Computed values

When In₅Ag₃ (Pmmm) is calculated with r²SCAN, the average volume per atom is 21.9 Å³ per atom.
When A15 V3Si (Pm-3n) (-1.5% uniaxial strain along [111]) is calculated with PBEsol, the average volume per atom is 12.5 Å³ per atom. In experiments on unstrained V3Si (Pm-3n), the volume is 13.30 Å³/atom (diffraction).
We ran optB86b-vdW on GaAgSe₂ (P4̄m2) and found that its average volume per atom is 25.0 Å³ per atom. Experimentally, GaAgSe2 (I-42d) has a volume of 24.42 Å³/atom (diffraction).
When cubic Hf₃N₄ (uniaxially strained by -1.2% along [111]) is calculated with HSE06, the average volume per atom is 10.7 Å³ per atom. Experimentally, unstrained Hf3N4 (I-43d) has a volume of 10.75 Å³/atom (diffraction).
When PtNi (P2/m) (uniaxially strained by +3% along [001]) is calculated with MACE-MPA-0 (machine-learned potential), the average volume per atom is 13.6 Å³ per atom.
When C₈H₁₆N₂O₈S₂ (P1̄) is calculated with r2SCAN+D3(BJ), the average volume per atom is 8.9 Å³ per atom. In the lab, it shows a volume of 9.32 Å³/atom (295 K, diffraction).
When Pb2In2S3Po2 (P-3m1) (+1.6% biaxial strain in the (0001) plane) is calculated with rVV10, the average volume per atom is 29.7 Å³ per atom.
When LaAuSbBi (Pmm2) (uniaxially strained by -3% along [001]) is calculated with PBEsol, the average volume per atom is 25.9 Å³ per atom.
We ran PBEsol on AlFe₅Ti₆ (Immm) (under an applied pressure of 12 GPa) and found that its average volume per atom is 12.2 Å³ per atom.
When ZnHg₂PbTe₄ (R3m) is calculated with r²SCAN, the average volume per atom is 28.6 Å³ per atom.
We ran r2SCAN+rVV10 on AlGa₆PSb₆ (Imm2) and found that its average volume per atom is 27.2 Å³ per atom.
We ran PBEsol on Pb₄SbAsBr₂ (I4̄m2) (biaxial ε_∥ = +3%, (001) plane) and found that its average volume per atom is 32.7 Å³ per atom.
We ran PET-MAD-S 1.6 (machine-learned potential) on Ba2LaTaO6 (P21/c) (+1.2% biaxial strain in the (010) plane) (remark: doubtful) and found that its average volume per atom is 16.4 Å³ per atom.
When C₂₆H₁₂S₈ (P1̄) (under an applied pressure of 1 GPa) is calculated with SevenNet-l3i5+D3(BJ) (machine-learned potential), the average volume per atom is 11.5 Å³ per atom. In experiments on C26H12S8 (P-1) at ambient pressure, the volume is 12.85 Å³/atom (113 K, diffraction).
We ran r²SCAN on Co₂MgAsP (Cm) and found that its average volume per atom is 13.8 Å³ per atom.
When Hf3Te2 (I4/mmm) is calculated with r2SCAN+D3(BJ), the average volume per atom is 24.6 Å³ per atom.